Computed values

When ordered Mg0.5Zn0.5Se (space group P3m1) is calculated with MACE-MPA-0+D3(BJ) (machine-learned potential), the Voigt–Reuss–Hill shear modulus is 18.45 GPa, the VRH Young's modulus is 49.74 GPa, the elastic tensor component C11 is 83.38 GPa, the elastic tensor component C12 is 46.10 GPa, the elastic tensor component C13 is 35.37 GPa and the elastic tensor component C33 is 90.88 GPa.
When Ru2PS2Br (space group P2_1) (ε_biax = +1.5% in the (001) plane) is calculated with r²SCAN+SOC (remark: doubtful: the average over energy may be far from the value at the Fermi level itself, and can even change the other way), the average DOS within approximately ±0.4 eV of the Fermi level is 0.179 states/eV per atom.
We ran DFT-PBE on galena (PbS) (space group Fm-3m) ((001)-plane biaxial strain: +2.25%, cell clamped out of plane) (remark: without LO-TO splitting) and found that its maximum zone-center phonon frequency (no LO-TO splitting) is 29 cm⁻¹. When unstrained PbS (Fm-3m) is measured, the highest zone-centre phonon is 65 cm⁻¹ (at 300 K).
We ran HSE03 on ZrTi3O8 (space group P2) (+1.6% uniaxial strain along [001], other dimensions held) and found that its theoretical lowest direct band-gap energy E_dir is 3.991 eV.
We ran r²SCAN+rVV10 on 1T-TaSe2 (space group P-3m1) (remark: without LO-TO splitting) and found that its maximum zone-center phonon frequency (no LO-TO splitting) is 267 cm⁻¹.
When In2Ga2AlSb5 (space group Imm2) (-1.5% biaxial strain in the (001) plane) is calculated with DFT-PBE, the ⟨σ∥⟩ (tension positive) is -1.055 GPa.
When ordered CdSe0.5Te0.5 (space group R3m) is calculated with DFT-PBE, the a-axis lattice constant is 4.536 angstrom, the cell length c is 44.39 angstrom, the theoretical density is 5.434 g/cm3, the mean nearest-neighbor separation is 2.745 angstrom, the shortest Cd–X distance (X in the first shell) is 2.682 angstrom and the longest Cd–neighbour distance in the first coordination sphere is 2.863 angstrom.
When MgZnO2 (space group P3m1) (+2% biaxial strain in the (0001) plane) is calculated with PET-OMAD-S (machine-learned potential), the average volume per atom is 12.0 Å^3/atom.